Calculated properties

We ran r2SCAN on cubic MgO6Pb2Re (space group Fm-3m) and found that its atomic volume is 13 Å3/atom.
We ran r2SCAN on monoclinic Hf5N6Zr (space group C2/m) and found that its atomic volume is 12 Å3/atom.
When orthorhombic CaS4Y2 (space group Pnma) is calculated with HSE06, the atomic volume is 24 Å3/atom.
When orthorhombic Al3Pd5 (space group Pbam) is calculated with r2SCAN, the atomic volume is 14 Å3/atom.
We ran r2SCAN on Li4Co3Ti3Nb2O16 (space group Cm) and found that its atomic volume is 10 Å3/atom.
We ran r2SCAN on AgGaO2 (space group Pna21) and found that its atomic volume is 14 Å3/atom. Experimentally, it has a volume of 13.59 Å³/atom (293 K, diffraction).
We ran HSE06 on triclinic Cu7FeO28Sr16 (space group P1) and found that its atomic volume is 14 Å3/atom.
We ran HSE06 on monoclinic CuO8TmW2 (space group P2/c) and found that its atomic volume is 12 Å3/atom. In the lab, it shows a volume of 12.11 Å³/atom (diffraction).
When Tl2AgNbS4 (space group Fddd) is calculated with r²SCAN+rVV10, the atomic volume is 27 Å3/atom.
When monoclinic Ag7Sn3 (space group C2/m) is calculated with r²SCAN+rVV10, the atomic volume is 19 Å3/atom.
We ran r2SCAN on LiMgPdSn-type CoFeSiV and found that its atomic volume is 11 Å3/atom.
When cubic As15CIn16 (space group I-43m) is calculated with r²SCAN+rVV10, the atomic volume is 27 Å3/atom.